crystal	space group	case	method	remark	result	expt.
orthorhombic Si2GeO6	C222	-	HSE06@PBE	-	theoretical direct band gap 6.711 eV	-
orthorhombic BaCaTi2O6	Pmm2	under biaxial strain of +1.2% in the (100) plane	GW (G0W0@r2SCAN)	-	theoretical direct band gap 4.462 eV	-
CsZnP	P-6m2	-2.4% uniaxial strain along [1-100]	HSE06	-	theoretical direct band gap 1.389 eV; harmonic average of the effective mass of holes over crystal directions 0.283 m₀; strain energy E_s 4.634 meV per atom; applied uniaxial stress (σ > 0 for tension) -2.169 GPa	-
rhombohedral KBiTi2O6	R3	-	revTPSS	-	theoretical direct band gap 2.724 eV	K0.5Bi0.5TiO3 (alloy, P4mm): optical gap 3.01 eV (ceramic, direct, UV-visible)
HfSiO4	I41/amd	-0.5% uniaxial strain along [001]	GAM	-	theoretical direct band gap 5.519 eV	-
α-PbO2-type GeO2	-	-	evGW@r2SCAN	-	theoretical direct band gap 5.187 eV	GeO2 (rutile, P42/mnm): band gap 4.68 eV
orthorhombic ordered Ge0.375Si0.625	Pmm2	-	r2SCAN+rVV10	-	theoretical direct band gap 0.755 eV	-
hexagonal LuI3	P63/m	-	HSE06+D3	-	theoretical direct band gap 3.351 eV	LuI3 (R-3): band gap 4.2 eV
C2H6Zn	P21/c	-	evGW0@r2SCAN	-	theoretical direct band gap 7.150 eV	-
monoclinic Ga3B2As4Sb	Cm	at the lattice parameters of In3B2As4Sb	r2SCAN	-	theoretical direct band gap 0.243 eV	-
cubic Ba2BiTaO6	Fm-3m	at 10 GPa	N12-SX	-	theoretical direct band gap 3.677 eV	Ba2BiTaO6 (R-3): band gap 3.2 eV (film, 40 nm, optical absorption)
orthorhombic Cu2ZrSe2Te	Imm2	-	PBEsol	doubtful: the gap is so narrow that the bands may be crossed or inverted	theoretical direct band gap 0.264 eV	-
tetragonal ordered Sn0.625Ge0.375O	P4mm	under biaxial strain of +0.75% in the (001) plane	LDA	-	theoretical direct band gap 0.679 eV	-
triclinic C12H4I4Se2S4	P-1	under an applied pressure of 6 GPa	LDA	doubtful: the gap is so narrow that the bands may be crossed or inverted	theoretical direct band gap 0.039 eV	-
rhombohedral Ti2PtNiGe2	R3m	-	mTASK	-	theoretical direct band gap 1.502 eV	-
orthorhombic KNbS3	Amm2	-	HSE06	-	theoretical direct band gap 1.675 eV	-